Computed values

Compound  Space group  System  Method  Remark  Result  expt.
Hf8CoRhZn2  I4/mmm  -  optB88-vdW  doubtful: it includes the strain energy of another functional's geometry  formation energy per atom -0.3 eV/atom  -
Br6KSn2Tl  R3  -  DFT (r2SCAN)  doubtful: it relaxed to a cell whose proportions differ from the given one's by over 8%  polycrystalline longitudinal sound velocity 1.560 km s⁻¹; speed of sound (shear waves, polycrystal) 0.718 km s⁻¹; Debye temperature (elastic) 71.24 K  -
O3Te  R-3c  (10-10) in-plane biaxial strain of +1.6%, no out-of-plane cell relaxation  TPSS  -  calculated band-gap energy 1.4 eV  unstrained O3Te (VF3-type rhombohedral (phase I, beta-O3Te), R-3c): band gap = 3.25 eV (powder)
AgBaZn2  R-3m  -  PET-OMAD-S (machine-learned potential)  -  lowest zone-center optical phonon frequency (negative if imaginary) 49.45 cm⁻¹  -
InSiTe3  R-3  -  rVV10  -  K0 28 GPa  -
La2MgO6Si  R-3  -  LDA+U  -  elastic stiffness c13 110.6 GPa; elastic stiffness c33 383.9 GPa; elastic stiffness c44 95.73 GPa; Poisson's ratio (Hill) 0.382; polycrystalline longitudinal sound velocity 6.208 km s⁻¹; speed of sound (shear waves, polycrystal) 2.710 km s⁻¹  -
NiPt5Rh2  I4/mmm  -  PBEsol+DMFT  -  maximum long-time d-shell magnetic moment in the paramagnetic phase 0.678 μB; maximum short-time (τ = 0) d-shell moment 1.280 μB; quasiparticle mass renormalization 1.483  -
AuHf2Pd  Fm-3m  -  hybrid DFT (HSE06)  -  lowest zone-center optical phonon frequency (negative if imaginary) -42.99 cm⁻¹  -
Ag2MnSiS3Se  Cm  -  DFT (LDA)  -  calculated band-gap energy 0.3 eV  -
Ga3Ge2Mg6Si  C2  -  DFT-PBEsol  -  formation energy per atom -0.2 eV/atom  -
MoPt4V  Pmmm  -  PET-MAD-S 1.6 (machine-learned potential)  -  K0 231 GPa  -
B2BaHfO6  R-3  -  MS1  -  V/N 13 Å3/atom  B2BaHfO6 (R3c): volume = 13.00 Å³/atom (295 K, diffraction)
Br2ClNa3  Cmcm  -  DD-r2SCANH  -  calculated smallest direct gap 7.596 eV  -
Ru  Cmcm  -  vdW-DF-C09  -  DOS within ~0.4 eV of EF 0.817 states/eV per atom  -
As2BaO11Ta2  R-3m  -  r2SCAN+D3(BJ)  doubtful  hole effective mass (harmonic mean over directions) 1.567 m0  -
As3BIn4Sb2  Cm  -  r2SCAN+D3(BJ)+SOC  doubtful: it includes the strain energy of another functional's geometry  formation energy per atom -0.1 eV/atom  -
C2Ge3Si5  Cm  -  SOGGA  -  formation energy per atom 0.1 eV/atom  -
CoPtAl5  Cm  on the lattice of CoNiAl5  DFT-PBEsol  -  λe-ph 0.280; electron MFP at 300 K 11.38 nm  -
Cd5SSeTe3  R3m  -0.8% uniaxial strain along [0001]  DFT-PBEsol  without LO-TO splitting  top zone-centre optical mode 270 cm⁻¹  -
BaCu2SnS3Se  P1  -  hybrid DFT (HSE06)  -  formation energy per atom -0.9 eV/atom  -
CdBe2S2Se  Imm2  -  DFT (r2SCAN)  -  length of lattice vector a 3.649 Å; cell length b 11.31 Å; cell length c 5.323 Å; mass density 4.136 g/cm3; mean nearest-neighbor separation 2.201 Å; shortest Se–neighbor distance in the first coordination shell 2.240 Å  -
COTe  R3m  -  rev-vdW-DF2  -  lowest zone-center optical phonon frequency (negative if imaginary) 82.24 cm⁻¹  -
CrRbSTe  Cm  -  HSE12  -  V/N 27 Å3/atom  -
AlB2-type CaSi2  P6/mmm  at 10 GPa  hybrid DFT (HSE06)  -  DOS within ~0.2 eV of EF 0.412 states/eV per atom; ⟨vF⟩ 6.054 10⁵ m/s  -
Ga2S4Zn  P-42m  -  AM05  without LO-TO splitting  top zone-centre optical mode 342 cm⁻¹  -
As2BRb3  C2/c  -  GW (G₀W₀@PBEsol)  -  calculated smallest direct gap 2.773 eV  -
Mg4O5Zn  R-3m  under biaxial strain of +0.8% in the (0001) plane  PET-OMAD-S (machine-learned potential)  -  mean phonon thermal conductivity κph at a temperature of 300 K 10.57 W/mK; lattice thermal conductivity κ⊥ (normal to c) at 300 K 12.68 W/mK; c-axis κ_lat at 300 K 6.339 W/mK; mean κ_lat of the monoisotopic crystal at T = 300 K 11.04 W/mK  -
WNbC2  P31m  -  hybrid DFT (HSE06)  -  formation energy per atom -0.1 eV/atom  -
Fr2RhF5  P4/mmm  -3% biaxial strain in the (001) plane, other dimensions held  DFT-PBEsol  -  DOS within ~0.2 eV of EF 0.788 states/eV per atom; spin polarisation near the Fermi level -19.38 %; maximum local spin moment 0.120 μB; energy difference ΔE with respect to the unstrained lattice 5.937 meV per atom; mean in-plane stress σ∥ (positive = tensile) -1.514 GPa  -
Hf4N  Pm-3m  under uniaxial strain of -0.75% in the [001] direction  hybrid DFT (HSE06)  -  V/N 18 Å3/atom  -
ε-Fe  -  under biaxial strain of +0.75% in the (11-20) plane  hybrid DFT (HSE06)  -  DOS within ~0.2 eV of EF 0.808 states/eV per atom; ⟨vF⟩ 5.328 10⁵ m/s; energy difference ΔE with respect to the unstrained lattice 1.615 meV per atom; mean in-plane stress σ∥ (positive = tensile) 4.582 GPa  -
Mo2S2Se4W  Cm  -  PET-MAD-S 1.6+D3(BJ) (machine-learned potential)  without LO-TO splitting  top zone-centre optical mode 402 cm⁻¹  -